First-principles data

As measured, NiTiO3 (R-3) has a = 5.03, c = 13.784 Å (295 K, powder X-ray diffraction). When ilmenite NiTiO3 (R-3) is calculated with DFT-r2SCAN, the lattice parameter a is 5.022 Å and the unit cell dimension c is 13.740 Å. As measured, Ni2VSn (Fm-3m) has a = 6.04 Å (L2_1). When Heusler Ni2VSn (Fm-3m) is calculated with BLYP, the lattice parameter a is 6.161 Å. When GeSe (Pnma) is measured, a = 10.842, b = 3.839, c = 4.395 Å (295 K, powder XRD, on the paper's own axes). When alpha-GeSe (No. 62) is calculated with MS2, the lattice parameter a is 10.747 Å, the b lattice parameter is 3.815 Å and the unit cell dimension c is 4.422 Å. Experiment gives ZnSe (F-43m) a = 5.668 Å (sphalerite, 298 K). We ran r2SCAN+rVV10 on zinc blende ZnSe (No. 216) and found that its lattice parameter a is 5.641 Å.